Simulation summary

We ran r²SCAN on tetragonal BFO (+1.6% equibiaxial strain in (001)) and found that its calculated energy band gap is 1.58 eV.

When WZ aluminum arsenide (-2.4% [11-20] uniaxial strain) is calculated with GW (G0W0 from PBE), the calculated energy band gap is 2.10 eV. In experiments on unstrained AlAs (F-43m), the band gap is 2.2 eV (298 K).

We ran RPBE on Cu2Te [Fm-3m] and found that its calculated energy band gap is 0.00 eV. As measured, Cu2Te (phase not stated) has an optical gap of 1.08 eV.

When K2AgAlCl6 [Fm-3m] (-0.8% equibiaxial strain in (001)) is calculated with HSE06, the calculated energy band gap is 3.63 eV.

We ran HSE06@PBE on Cs2AuInBr6 [Pmn2_1] and found that its calculated energy band gap is 1.49 eV.

We ran GW (G0W0 from PBE) on ZrTiO4 [P-4m2] (at 10 GPa) and found that its calculated energy band gap is 3.89 eV. In experiments on ZrTiO4 (alloy, Pbcn) at ambient pressure, the band gap is 3.65 eV (diffuse reflectance at room temperature).

We ran PBE on Li2CuW2O8 [P-1] (-3% [100] uniaxial strain) and found that its calculated energy band gap is 0.44 eV.

When Co6TiSi2 [P-6] (9 GPa) is calculated with PBEsol, the calculated energy band gap is 0.00 eV.

We ran HSE06+D3(BJ) on scandium(III) chloride [R-3] (+1.5% equibiaxial strain in (0001)) and found that its calculated energy band gap is 5.19 eV.

When WMoTe4 [P-6m2] (+4.5% biaxial strain in the (0001) plane) is calculated with HSE06, the calculated energy band gap is 0.63 eV.

When beta-Sn3N4 [P63/m] is calculated with r²SCAN, the calculated energy band gap is 0.55 eV. When Sn3N4 (Fd-3m) is measured, the band gap is 1.6 eV (powder, soft X-ray absorption and emission spectroscopy).

When half-Heusler TaFeSb (+1% equibiaxial strain in (001)) is calculated with WC, the calculated energy band gap is 0.82 eV. Experimentally, unstrained TaFeSb (F-43m) has a band gap of 0.53 eV (room-temperature FTIR reflectance).

When BeTeO4 [I-4] (+5.4% shear strain between [100] and [001]) is calculated with HSE06@PBE, the calculated energy band gap is 4.67 eV.

When WMo2N3 [P-3m1] (-3% [1-100] uniaxial strain) is calculated with AM05, the calculated energy band gap is 0.00 eV.

We ran PBE on Pb2SSe [C2/m] (+1% equibiaxial strain in (001)) and found that its calculated energy band gap is 0.19 eV. Measurements on unstrained PbS0.5Se0.5 (alloy, Fm-3m) find a band gap of 0.33 eV (300 K).

We ran GLLB-SC on Ge4STe3 [Pm] and found that its calculated energy band gap is 0.44 eV.

We ran HSE06@PBE on w-BN [P63mc] (-2% biaxial strain in the (11-20) plane) and found that its calculated energy band gap is 6.48 eV. When unstrained BN (phase not stated) is measured, the band gap is 6.4 eV (300 K, indirect).

When PTaO4 [Cmmm] (+3% [010] uniaxial strain) is calculated with r²SCAN, the calculated energy band gap is 0.00 eV.

We ran PBEsol on TaNb3Se8 [P2/m] (+1% biaxial strain in the (100) plane) and found that its calculated energy band gap is 0.00 eV.

We ran HSE06 on carbon [Fd-3m] (1.5 GPa) and found that its calculated energy band gap is 5.59 eV. In experiments on C (diamond, Fd-3m) at ambient pressure, the band gap is 5.6 eV (300 K).

When W3MoSe7Te [P3m1] (+2% [1-100] uniaxial strain) is calculated with r²SCAN, the calculated energy band gap is 0.68 eV.

We ran PBE on Zn3InAlO6 [R3m] (at 2.5 GPa) and found that its calculated energy band gap is 0.24 eV.

When zirconium(IV) chloride [P2/c] (-0.75% equibiaxial strain in (010)) is calculated with LDA, the calculated energy band gap is 3.44 eV.

We ran MS2 on a sheet of HfSnS4 and found that its calculated energy band gap is 0.71 eV.

We ran LDA on GeSiCSn [Pmn2_1] (+3% [100] uniaxial strain) and found that its calculated energy band gap is 0.00 eV.

When NaLiTaNbO6 [R3] is calculated with PBE, the calculated energy band gap is 3.24 eV.

We ran PBEsol on PtNiGeSi [P4mm] (+4.5% equibiaxial strain in (010)) and found that its calculated energy band gap is 0.00 eV.

When a two-dimensional (2D) nanosheet of indium monosulfide is calculated with LDA, the calculated energy band gap is 1.91 eV.

We ran HSE06 on a two-dimensional (2D) nanosheet of SnHfSSe3 (remark: doubtful: the run may have ended in a false, metastable or unconverged electronic or spin state) and found that its calculated energy band gap is 0.00 eV.

We ran HSE06@PBE on rock-salt KCl [Fm-3m] and found that its calculated energy band gap is 6.48 eV. When it is measured, the band gap is 8.5 eV (NaCl structure, approximate value).

We ran PBE0@PBE on Cs2LiLaBr6 [Fm-3m] (on the lattice of Cs2LiLaI6) (remark: doubtful: the result may have an error that comes from the set-up or the analysis) and found that its calculated energy band gap is 7.93 eV.

When cubic PTO is calculated with HSEsol, the calculated energy band gap is 2.65 eV.